DFT results

formula	symmetry	case	measured	theory	remark	result
SnGeO4	Cmmm	-1% biaxial strain in the (001) plane	-	GGA-PBEsol	doubtful	relative permittivity εr (electronic contribution, averaged over directions) 4.593
Sc3InAl2N6	Cm, no. 8	-0.75% equibiaxial strain in (001)	-	GGA-PBEsol	doubtful	relative permittivity εr (electronic contribution, averaged over directions) 8.558; zero-frequency electronic refractive index (directional average) 2.925
TiO2	Fd-3m	+0.75% biaxial strain in the (001) plane	unstrained TiO2 (P42/mnm): electronic permittivity = 6.34 (average over crystal directions); unstrained TiO2 (anatase, I41/amd): refractive index = 2.6 (at 589 nm, single value); unstrained TiO2 (rutile, P42/mnm): size of the birefringence = 0.287 (at 589 nm)	GGA-PBE	-	relative permittivity εr (electronic contribution, averaged over directions) 3.176; zero-frequency electronic refractive index (directional average) 1.782; ne − no -0.020
cubic gallium phosphide	-	same cell size and shape as AlP	unstrained GaP (F-43m): electronic permittivity = 9.11 (300 K); unstrained GaP (sphalerite, F-43m): refractive index = 3.37	GGA-PBE	-	relative permittivity εr (electronic contribution, averaged over directions) 10.63; zero-frequency electronic refractive index (directional average) 3.261; ne − no 0.000